Si-site Bi in Ca3 O1 Si1 [Imma, orthorhombic] (1 in 8) was studied in r2SCAN, where its calculated maximum gap around the Fermi energy equals 0.304 eV and its calculated ε(lowest unoccupied) − ε(highest occupied) equals 0.000 eV. Experiment gives undoped Ca3 O1 Si1 (Imma) a band gap of 0.87 eV (powder, diffuse reflectance).

Within DD-r²SCANH, As1 In1 S4 [I4̄, tetragonal] is found to have a calculated maximum gap around the Fermi energy of 3.434 eV and a calculated ε(lowest unoccupied) − ε(highest occupied) of 3.434 eV.

Ag1 Cd2 Ga1 Se4 [Cm, monoclinic] was studied in HSE06, where its calculated maximum gap around the Fermi energy equals 0.670 eV and its calculated ε(lowest unoccupied) − ε(highest occupied) equals 0.670 eV. In the lab, Ag1 Cd2 Ga1 Se4 (phase not stated) shows a band gap of 1.7 eV (293 K, approximate value).

Within HSE06, a neutral Au vacancy defect in Au1 La1 S1 Te1 [Pbcm, orthorhombic] (32-atom cell) is found to have a calculated maximum gap around the Fermi energy of 1.191 eV and a calculated ε(lowest unoccupied) − ε(highest occupied) of 0.000 eV.